{"formula": "BiC2O3", "sg": "C2/m", "xc": "DFT (r2SCAN)", "high-frequency dielectric constant": 4.36}
{"formula": "Tl2Se3", "sg": "C2/c", "xc": "DFT (r2SCAN)", "high-frequency dielectric constant": 12.77, "lowest optical phonon frequency ω_opt(Γ) [cm^-1]": -50, "highest zone-centre vibrational frequency including the LO shift [cm^-1]": 252}
{"formula": "Al2PdS4", "sg": "I4/m", "xc": "DFT (r2SCAN)", "high-frequency dielectric constant": 6.41}
{"formula": "W3Y2Cs2O13", "sg": "C2/c", "xc": "DFT (r2SCAN)", "high-frequency dielectric constant": 2.78, "lowest optical phonon frequency ω_opt(Γ) [cm^-1]": 10, "highest zone-centre vibrational frequency including the LO shift [cm^-1]": 979}
{"formula": "LiBH4", "sg": "Cc", "xc": "DFT (r2SCAN)", "high-frequency dielectric constant": 2.51, "lowest optical phonon frequency ω_opt(Γ) [cm^-1]": 81, "highest zone-centre vibrational frequency including the LO shift [cm^-1]": 2504, "average frequency of the IR-active modes [cm^-1]": 155}
{"formula": "TlC2N3", "sg": "Imm2", "xc": "DFT (r2SCAN)", "high-frequency dielectric constant": 3.56}
{"formula": "Sr2AuTaO6", "sg": "I4/m", "xc": "DFT (r2SCAN)", "high-frequency dielectric constant": 5.26, "lowest optical phonon frequency ω_opt(Γ) [cm^-1]": -105, "highest zone-centre vibrational frequency including the LO shift [cm^-1]": 843}
{"formula": "SrNaAs", "sg": "P-62m", "xc": "DFT (r2SCAN)", "high-frequency dielectric constant": 7.28}
{"formula": "Pt3K2O4", "sg": "R-3m", "xc": "DFT (r2SCAN)", "high-frequency dielectric constant": 4.48, "frequency of the lowest-lying optical mode [cm^-1]": 55, "highest zone-centre vibrational frequency including the LO shift [cm^-1]": 602, "in-phase vibration frequency of K and its periodic replicas [cm^-1]": 103}
{"formula": "Sc3CuSiS7", "sg": "P63", "xc": "DFT (r2SCAN)", "high-frequency dielectric constant": 8.56, "lowest optical phonon frequency ω_opt(Γ) [cm^-1]": 50, "highest zone-centre vibrational frequency including the LO shift [cm^-1]": 548, "average frequency of the IR-active modes [cm^-1]": 138}
{"formula": "Cs6PtTe2", "sg": "P-62m", "xc": "DFT (r2SCAN)", "high-frequency dielectric constant": 4.37}
{"formula": "protoenstatite (MgSiO3)", "xc": "DFT (r2SCAN)", "high-frequency dielectric constant": 2.68, "frequency of the lowest-lying optical mode [cm^-1]": 78, "highest zone-centre vibrational frequency including the LO shift [cm^-1]": 1158, "inverse effective dielectric constant (1/ε_∞ − 1/ε_0)": 0.222, "experimental value": "MgSiO3 (Pbca): electronic permittivity = 2.66 (along c, 60 K, polarised infrared reflectance)"}
{"formula": "TaNaB2O6", "sg": "Cm", "xc": "hybrid DFT (HSE06)", "high-frequency dielectric constant": 2.81, "lowest optical phonon frequency ω_opt(Γ) [cm^-1]": 71, "highest zone-centre vibrational frequency including the LO shift [cm^-1]": 1496}
{"formula": "Sr3NaSbO6", "sg": "R-3c", "xc": "DFT (r2SCAN)", "high-frequency dielectric constant": 3.38, "lowest optical phonon frequency ω_opt(Γ) [cm^-1]": 104, "highest zone-centre vibrational frequency including the LO shift [cm^-1]": 644}
{"formula": "TlAlV2O8", "sg": "C2/m", "xc": "DFT (r2SCAN)", "high-frequency dielectric constant": 4.28, "lowest optical phonon frequency ω_opt(Γ) [cm^-1]": 100, "highest zone-centre vibrational frequency including the LO shift [cm^-1]": 1037, "frequency of the softest polar mode [cm^-1]": 100, "birefringence Δn at zero frequency": 0.71}
{"formula": "Ar2BiScF6", "sg": "Fm-3m", "xc": "DFT (r2SCAN)", "high-frequency dielectric constant": 2.63, "lowest optical phonon frequency ω_opt(Γ) [cm^-1]": 91, "highest zone-centre vibrational frequency including the LO shift [cm^-1]": 557}